Calculations on trigonal SnZnS₂ (tin zinc sulfide) (#156) with BEEF-vdW yield a ΔHf of -0.56 eV per atom.
With HSE06, we obtain for MgZn3SeTe3 (P3m1) a ΔHf of -0.74 eV per atom.
With PET-OMat-S (machine-learned potential), we obtain for CoAu3Ta4 (P-3m1) a ΔHf of 0.45 eV per atom.
Calculations on cubic intermetallic TiGa₁₂ (#204) with PBEsol yield a ΔHf of -0.13 eV per atom.
With WC, we obtain for MnPtP (P4/nmm) a ΔHf of -0.16 eV per atom.
With rSCAN, we obtain for tetragonal Na₂BaSiSe₄ (#121) (remark: doubtful: it includes the strain energy of another functional's geometry) a ΔHf of -1.35 eV per atom.
With PBEsol, we obtain for MgCd3S4 (R3m) a ΔHf of -0.82 eV per atom.
With HSE06, we obtain for triclinic Hf₂NbVN₄ (hafnium niobium vanadium nitride) (#2) (60% unlike-species pairs, P-1 ordering) (remark: doubtful: it includes the strain energy of another functional's geometry) a ΔHf of -1.46 eV per atom.
With HSE06, we obtain for Sc2PdSi2 (C2/m) a ΔHf of -1.03 eV per atom.
With r²SCAN+D3(BJ)-ATM, we obtain for NaLi2AgI4 (Aem2) a ΔHf of -1.28 eV per atom.
With PBEsol, we obtain for Sn2SeO5 (P-421c) a ΔHf of -1.04 eV per atom.
Calculations on cubic Sc₂Ni₂S₇ (scandium nickel sulfide) (#227) with PBEsol yield a ΔHf of -0.99 eV per atom.
With TPSS, we obtain for rhombohedral LaInSeTe (#160) a ΔHf of -1.23 eV per atom.
Calculations on Ti4Mn3Fe (P4/mmm) with r²SCAN-L (remark: doubtful: it includes the strain energy of another functional's geometry) yield a ΔHf of -0.26 eV per atom.
With PET-OMAD-S (machine-learned potential), we obtain for monoclinic In₃Al₃As₄Sb₂ (#8) a ΔHf of -0.21 eV per atom.
Calculations on tetragonal ScPt₅As (scandium platinum arsenide) (#123) with PBEsol yield a ΔHf of -0.76 eV per atom.
With PET-OMat-S (machine-learned potential), we obtain for Mn2Fe2Ni3 (R3m) a ΔHf of 0.04 eV per atom.
With BLYP+D3, we obtain for trigonal GeGaPSe (#156) a ΔHf of -0.37 eV per atom.
With HSE06, we obtain for Hf4TiW (Amm2) (remark: doubtful: it includes the strain energy of another functional's geometry) a ΔHf of 0.16 eV per atom.
With PBEsol, we obtain for rhombohedral SrPbCl₆ (strontium lead chloride) (#166) (remark: doubtful: it includes the strain energy of another functional's geometry) a ΔHf of -1.31 eV per atom.
With PBEsol, we obtain for orthorhombic PbWO₃ (lead tungsten oxide) (#65) a ΔHf of -1.61 eV per atom.
Calculations on monoclinic ordered HfS₁.₅Se₀.₅ (#6) with RPA@r²SCAN yield a ΔHf of -1.74 eV per atom.
With SOGGA, we obtain for rhombohedral SnSi₆C₃Ge₄ (#160) (remark: doubtful: it includes the strain energy of another functional's geometry) a ΔHf of 0.34 eV per atom.
With MACE-MPA-0 (machine-learned potential), we obtain for monoclinic Hf₄VRuN₄ (hafnium vanadium ruthenium nitride) (#8) a ΔHf of -1.31 eV per atom.
With PBEsol, we obtain for rhombohedral Sc₆TaO₁₂ (scandium tantalum oxide) (#148) a ΔHf of -3.40 eV per atom.
Calculations on tetragonal Cd₂InVAs₄ (cadmium indium vanadium arsenide) (#82) with HSE06 yield a ΔHf of -0.12 eV per atom.
Calculations on LuZn2Ga (Cmcm) with mBEEF (remark: doubtful: it includes the strain energy of another functional's geometry) yield a ΔHf of -0.45 eV per atom.
With r2SCAN, we obtain for tetragonal intermetallic Hf₂Rh (#139) a ΔHf of -0.66 eV per atom. When Hf2Rh (Fd-3m) is measured, the formation enthalpy is -201 kJ/mol, or -0.693 eV per atom (give or take 0.016).
With PBEsol, we obtain for trigonal TaNb₆MoC₄ (tantalum niobium molybdenum carbide) (#156) a ΔHf of -0.53 eV per atom.
Calculations on Sb2Al2NAs3 (P-4m2) with r2SCAN yield a ΔHf of 0.07 eV per atom.
With SOGGA, we obtain for orthorhombic intermetallic Y₄CdAuZn₂ (#25) a ΔHf of -0.46 eV per atom.
With vdW-DF2, we obtain for monoclinic CrRuBr₆ (chromium ruthenium bromide) (#12) (remark: doubtful: it includes the strain energy of another functional's geometry) a ΔHf of -0.69 eV per atom.